We ran DFT (LDA) on NiPt in P-6m2, hexagonal and found that its density is 16.46 g/cm^3, its average nearest-neighbor distance is 2.586 angstrom, its lattice constant a is 2.668 angstrom, its cell length c is 4.154 angstrom and its average distance from the Pt site to its 12 nearest neighbors is 2.627 angstrom. Experimentally, AlP (zincblende, F-43m) has a density of 2.401 g/cm³. We ran DFT-r2SCAN on 2H-AlP and found that its density is 2.348 g/cm^3, its average nearest-neighbor distance is 2.367 angstrom, its lattice constant a is 3.862 angstrom, its cell length c is 6.347 angstrom and its minimum Al–neighbor distance d_min is 2.367 angstrom. We ran DFT-PBEsol on ordered Rb0.5Li0.5Ta0.5Nb0.5O3 in R3m, rhombohedral and found that its density is 6.007 g/cm^3, its average nearest-neighbor distance is 2.011 angstrom, its lattice constant a is 5.617 angstrom, its cell length c is 14.03 angstrom and its average distance from the Rb site to its 12 nearest neighbors is 2.830 angstrom. We ran DFT-r2SCAN on TaNb2W3 in C2/m, monoclinic and found that its density is 15.09 g/cm^3, its average nearest-neighbor distance is 2.752 angstrom, its lattice constant a is 6.448 angstrom, its b-axis length is 9.140 angstrom, its cell length c is 7.047 angstrom and its conventional unit-cell parameter β is 103.3 deg. When WSiC2 in P63mc, hexagonal is calculated with DFT-PBE, the density is 8.308 g/cm^3, the average nearest-neighbor distance is 1.940 angstrom, the lattice constant a is 3.108 angstrom, the cell length c is 11.27 angstrom and the average distance from the W site to its 4 nearest neighbors is 2.064 angstrom. We ran DFT-PBE on CuTlO2 in P63/mmc, hexagonal and found that its density is 7.729 g/cm^3, its average nearest-neighbor distance is 1.952 angstrom, its lattice constant a is 3.550 angstrom, its cell length c is 11.81 angstrom and its average distance from the Tl site to its 6 nearest neighbors is 2.340 angstrom. When Mg2SnCdSe4 in P4/mmm, tetragonal is calculated with DFT-PBEsol, the density is 5.482 g/cm^3, the average nearest-neighbor distance is 2.766 angstrom, the lattice constant a is 4.004 angstrom, the cell length c is 11.25 angstrom and the average distance from the Se site to its 6 nearest neighbors is 2.825 angstrom. We ran DFT-r2SCAN on InGa3Al2As6 in P3m1, trigonal and found that its density is 4.832 g/cm^3, its average nearest-neighbor distance is 2.472 angstrom, its lattice constant a is 4.046 angstrom, its cell length c is 20.06 angstrom and its average distance from the As site to its 4 nearest neighbors is 2.489 angstrom. We ran DFT-PBEsol on AgPrH2 in P-3m1, trigonal (1.5 GPa) and found that its density is 5.889 g/cm^3, its average nearest-neighbor distance is 2.350 angstrom and its average distance from the Ag site to its 6 nearest neighbors is 3.366 angstrom. When TaNbC2 in R-3m is calculated with DFT-PBE, the density is 11.01 g/cm^3, the average nearest-neighbor distance is 2.235 angstrom, the lattice constant a is 3.166 angstrom, the cell length c is 15.53 angstrom and the average distance from the Ta site to its 6 nearest neighbors is 2.231 angstrom. When ordered ScIn1.5Ga1.5O6 in R3, rhombohedral is calculated with DFT-PBEsol, the density is 6.143 g/cm^3, the average nearest-neighbor distance is 2.005 angstrom, the lattice constant a is 5.284 angstrom, the cell length c is 28.02 angstrom and the average distance from the Ga site to its 6 nearest neighbors is 2.036 angstrom. When HfMoC2 in R-3m, rhombohedral is calculated with DFT-PBE, the density is 10.90 g/cm^3, the average nearest-neighbor distance is 2.231 angstrom, the lattice constant a is 3.175 angstrom, the cell length c is 15.63 angstrom and the average distance from the Hf site to its 6 nearest neighbors is 2.285 angstrom. As measured, MoS2 (P-3m1) has a = 3.19, c = 5.945 Å (single crystal, 293 K, single-crystal X-ray diffraction). As measured, MoS2 (hexagonal, molybdenite, P63/mmc) has a density of 5.06 g/cm³ (288 K). When 1T-MoS2 is calculated with PBE+D3(BJ), the density is 5.263 g/cm^3, the average nearest-neighbor distance is 2.415 angstrom, the lattice constant a is 3.173 angstrom, the cell length c is 5.791 angstrom and the minimum Mo–neighbor distance d_min is 2.415 angstrom. When ordered W0.5Mo0.5S2 in P-6m2, hexagonal is calculated with r²SCAN+D3(BJ), the density is 6.298 g/cm^3, the average nearest-neighbor distance is 2.402 angstrom, the lattice constant a is 3.168 angstrom, the cell length c is 12.38 angstrom and the average distance from the Mo site to its 6 nearest neighbors is 2.400 angstrom. We ran DFT-PBE on BaLuAl4Ge4 in P2/m and found that its density is 5.174 g/cm^3, its average nearest-neighbor distance is 2.656 angstrom, its lattice constant a is 7.130 angstrom, its b-axis length is 4.284 angstrom, its cell length c is 7.468 angstrom and its conventional unit-cell parameter β is 90.20 deg. We ran DFT-PBEsol on WZrRuN3 in P-6, hexagonal and found that its density is 10.39 g/cm^3, its average nearest-neighbor distance is 2.107 angstrom, its lattice constant a is 5.174 angstrom, its cell length c is 2.882 angstrom and its average distance from the W site to its 6 nearest neighbors is 2.094 angstrom. When ordered In0.125Ga0.625Al0.25S in P3m1, trigonal is calculated with PBE+D3(BJ), the density is 3.661 g/cm^3, the average nearest-neighbor distance is 2.359 angstrom, the lattice constant a is 3.609 angstrom, the cell length c is 31.12 angstrom and the average distance from the S site to its 3 nearest neighbors is 2.359 angstrom. When ZrNb2RuSi4 in Pm is calculated with DFT-PBEsol, the density is 6.738 g/cm^3, the average nearest-neighbor distance is 2.520 angstrom, the lattice constant a is 4.995 angstrom, the b-axis length is 3.838 angstrom, the cell length c is 6.309 angstrom and the conventional unit-cell parameter β is 92.51 deg. When SbOF in P21/c, monoclinic is calculated with PBE+D3(BJ), the density is 5.544 g/cm^3, the average nearest-neighbor distance is 2.075 angstrom, the lattice constant a is 5.559 angstrom, the conventional unit-cell parameter β is 95.98 deg and the minimum Sb–neighbor distance d_min is 2.049 angstrom. When Sc2ZnSn in P4/mmm, tetragonal is calculated with DFT-PBEsol, the density is 5.726 g/cm^3, the average nearest-neighbor distance is 2.922 angstrom, the lattice constant a is 3.430 angstrom, the cell length c is 6.753 angstrom and the average distance from the Sn site to its 14 nearest neighbors is 3.192 angstrom. When NiTaO4 in Cmmm, orthorhombic is calculated with DFT-PBE, the density is 7.651 g/cm^3, the average nearest-neighbor distance is 1.965 angstrom, the lattice constant a is 6.436 angstrom, the b-axis length is 6.784 angstrom, the cell length c is 3.018 angstrom and the average distance from the Ni site to its 6 nearest neighbors is 1.988 angstrom. We ran DFT-PBEsol on BaMoSb2 in I4/mmm and found that its density is 7.098 g/cm^3, its average nearest-neighbor distance is 2.978 angstrom, its lattice constant a is 4.194 angstrom, its cell length c is 25.37 angstrom and its average distance from the Mo site to its 8 nearest neighbors is 2.858 angstrom. We ran DFT-PBE on Na2TaNbO6 in R-3 and found that its density is 5.662 g/cm^3, its average nearest-neighbor distance is 2.085 angstrom, its lattice constant a is 5.549 angstrom, its cell length c is 13.72 angstrom and its average distance from the Na site to its 3 nearest neighbors is 2.445 angstrom. When SnGe2Te3 in P4/mmm, tetragonal is calculated with DFT-r2SCAN, the density is 6.246 g/cm^3, the average nearest-neighbor distance is 3.009 angstrom, the lattice constant a is 4.331 angstrom, the cell length c is 18.34 angstrom and the average distance from the Te site to its 6 nearest neighbors is 3.060 angstrom. We ran rev-vdW-DF2 on TaMo3Te8 in P-6m2 and found that its density is 8.010 g/cm^3, its average nearest-neighbor distance is 2.750 angstrom, its lattice constant a is 3.570 angstrom, its cell length c is 27.98 angstrom and its average distance from the Ta site to its 6 nearest neighbors is 2.786 angstrom. When Na5NiSC2 in P4/mmm is calculated with DFT-PBEsol, the density is 1.978 g/cm^3, the average nearest-neighbor distance is 2.272 angstrom, the lattice constant a is 4.866 angstrom, the cell length c is 8.146 angstrom and the average first-shell bond length around the C site is 1.678 angstrom. We ran DFT-PBE on AlBAsSb in R3m, rhombohedral and found that its density is 4.595 g/cm^3, its average nearest-neighbor distance is 2.250 angstrom, its lattice constant a is 3.883 angstrom, its cell length c is 19.46 angstrom and its average distance from the Al site to its 4 nearest neighbors is 2.496 angstrom. We ran DFT-PBEsol on ScGaN2 in P3m1 and found that its density is 4.645 g/cm^3, its average nearest-neighbor distance is 1.991 angstrom, its lattice constant a is 3.341 angstrom, its cell length c is 15.83 angstrom and its average distance from the Sc site to its 4 nearest neighbors is 2.056 angstrom. We ran DFT-PBEsol on HfSn3Se8 in I-42m and found that its density is 6.473 g/cm^3, its average nearest-neighbor distance is 2.639 angstrom, its lattice constant a is 6.394 angstrom, its cell length c is 14.64 angstrom and its average first-shell bond length around the Sn site is 2.863 angstrom. We ran DFT-PBEsol on YScAuGa in P-43m, cubic ((001) in-plane biaxial strain of +0.8%) and found that its density is 8.097 g/cm^3, its average nearest-neighbor distance is 2.954 angstrom, its shortest center-to-vertex distance in the Au coordination polyhedron is 2.940 angstrom, its longest Au bond length in the first coordination shell is 3.031 angstrom and its (001) out-of-plane strain is -1.374 %. We ran DFT-PBEsol on CaMnSbBr in Pmm2, orthorhombic (remark: not the ground state) and found that its density is 4.492 g/cm^3, its average nearest-neighbor distance is 2.748 angstrom, its lattice constant a is 4.417 angstrom, its b-axis length is 5.469 angstrom, its cell length c is 4.540 angstrom and its average distance from the Sb site to its 6 nearest neighbors is 3.036 angstrom. When Co3NiCu3In in P-6m2, hexagonal is calculated with DFT-PBEsol, the density is 9.394 g/cm^3, the average nearest-neighbor distance is 2.489 angstrom, the lattice constant a is 5.121 angstrom, the cell length c is 4.210 angstrom and the average distance from the In site to its 12 nearest neighbors is 2.588 angstrom.